Computed values

Crystal  Space group  System  Functional  Remark  Result  lab value
In2AlBi3  P3m1  on the lattice of In2AlSb3  MACE-MPA-0 (machine-learned potential)  -  bulk modulus 59 GPa  -
ordered BaZr0.5Ti0.5O3  P4/mmm  under 4 GPa  PBE+U  -  volume 13.8 Å³ per atom  -
Mo2Cr2CN3  P3m1  -  r2SCAN  doubtful  density of states within about 0.2 eV of the Fermi level 0.447 states/eV per atom  -
Sb2AsPSe8  -  sheet  r2SCAN+D4  -  hole mass (harmonic mean over directions) 0.154 m_e  -
ordered Ba0.5Sr0.5Hf0.5Ti0.5O3  P4/nmm  biaxial ε∥ = -0.75%, (001) plane  HSE06  -  calculated smallest direct gap 3.342 eV  -
thallium monochloride  Cmcm  biaxial ε∥ = +1%, (100) plane  PET-OMat-S (machine-learned potential)  -  volume 33.9 Å³ per atom  unstrained TlCl (Pm-3m): volume 29.68 Å³/atom (diffraction)
HfGeSi4N8  Pm  -  PBEsol  -  density 4.806 g/cm³; mean distance to the nearest neighbour 1.761 Å; lattice constant a 7.856 Å; lattice constant b 3.009 Å; lattice constant c 7.879 Å; β of the conventional cell 118.1 °  -
ordered Ga0.5Al0.5N  P3m1  P3m1 site ordering, fraction of unlike pairs = 50%  HSE06  doubtful: it includes the strain energy of another functional's geometry  energy relative to the P3m1 order with 33% unlike pairs 0.607 meV/atom  -
ReSSe  R3m  lattice fixed to that of WSSe  PBE+D3(BJ)  -  density of states within about 0.2 eV of the Fermi level 0.907 states/eV per atom; mean Fermi velocity 2.644 10⁵ m/s  -
Al2GaP3  P3m1  biaxial ε∥ = -2.4%, (0001) plane  LDA  -  volume 19.2 Å³ per atom  -
lead(IV) fluoride  I4/mmm  under 2 GPa  r2SCAN+D3(BJ)  -  mean electron mass 0.60 electron masses  -
In3Pb  Cmmm  -  WC  -  volume 27.3 Å³ per atom  -
spinel MgGa2O4  Fd-3m  at 6 GPa  PBEsol  -  lowest optical phonon at the zone centre (negative if imaginary) 132.2 cm⁻¹; mean electronic relative permittivity 3.623; long-wavelength refractive index (mean over directions) 1.903; birefringence (extraordinary less ordinary index) 0.000  MgGa2O4 (spinel, Fd-3m) at ambient pressure: refractive index 1.869 (single crystal, at 800 nm, ellipsometry)
PbCs2GeCl6  P4/mmm  -  LDA  -  mean electron mass 0.27 electron masses  -
W6Ta  Fmmm  biaxial ε∥ = +2%, (010) plane  GFN1-xTB (tight binding)  -  energy relative to the unstrained cell 23.25 meV/atom; mean in-plane stress, positive in tension 10.07 GPa  -
Ga5BN6  R3  -  mBJ  -  mean electron mass 0.28 electron masses  -
Sb4GaVO10  Cm  -  PBE  doubtful  mean electron mass 3.29 electron masses  -
ordered Ge0.75Si1.25C  Pm  biaxial ε∥ = +2.4%, (100) plane  MACE-MPA-0 (machine-learned potential)  doubtful: it relaxed to a cell whose proportions differ from the given one's by over 8%  energy relative to the unstrained cell 5.671 meV/atom; mean in-plane stress, positive in tension 2.784 GPa  -
niobium monoarsenide  I4_1md  biaxial ε∥ = -2.4%, (001) plane  PBEsol  -  mean in-plane stress, positive in tension -7.322 GPa  -
VNaS2  P-3m1  -  LDA  -  density of states within about 0.2 eV of the Fermi level 1.112 states/eV per atom; mean Fermi velocity 0.851 10⁵ m/s; spin polarisation near the Fermi level 92.77 %; largest spin moment on one atom 1.746 μB  -
ZnMgSiO4  I2_12_12_1  -  rigid-ion Morse (force field)  -  bulk modulus 130 GPa  -
fluorite-type In2Pt  -  -  PBEsol  -  energy of formation -0.45 eV per atom  -
Zn6STe5  P-4m2  -  PET-MAD-S 1.6 (machine-learned potential)  -  energy of formation -0.64 eV per atom  -
Pt3SSe3Te2  P3m1  biaxial ε∥ = +1.5%, (0001) plane  PBE+D3(BJ)  -  volume 21.0 Å³ per atom  -
ordered W0.5Mo0.5Se2  -  sheet  PBE  -  ionization potential 5.20 eV  -
MoCo2Al  P4/mmm  -  PBE  -  density of states within about 0.2 eV of the Fermi level 0.865 states/eV per atom; mean Fermi velocity 2.571 10⁵ m/s; spin polarisation near the Fermi level -6.42 %  -
WHfN2  P-6  biaxial ε∥ = +1.5%, (0001) plane  r2SCAN  -  density of states within about 0.4 eV of the Fermi level 0.151 states/eV per atom; energy relative to the unstrained cell 10.04 meV/atom; mean in-plane stress, positive in tension 9.461 GPa  -
AuZr  Pm-3m  lattice fixed to that of TiAu  PBEsol  doubtful  density of states within about 0.2 eV of the Fermi level 1.031 states/eV per atom  -
Ba3ZrSn2O9  P4/mmm  -0.5% uniaxial strain along [001]  PET-OMat-S+D3(BJ) (machine-learned potential)  -  energy relative to the unstrained cell 0.283 meV/atom; uniaxial stress, positive in tension -1.238 GPa  -
In2Ga2SeTe3  Fmm2  +4.5% uniaxial strain along [010]  PBE  -  volume 31.1 Å³ per atom  -
ordered YIn0.5Ga0.5O3  P-6m2  biaxial ε∥ = +1%, (0001) plane  PET-OMAD-S (machine-learned potential)  -  energy relative to the unstrained cell 1.756 meV/atom; mean in-plane stress, positive in tension 2.098 GPa  -
ordered W0.5Mo0.5O3  P4cc  biaxial ε∥ = -1.5%, (001) plane  mBJ  doubtful  mean electron mass 0.40 electron masses  -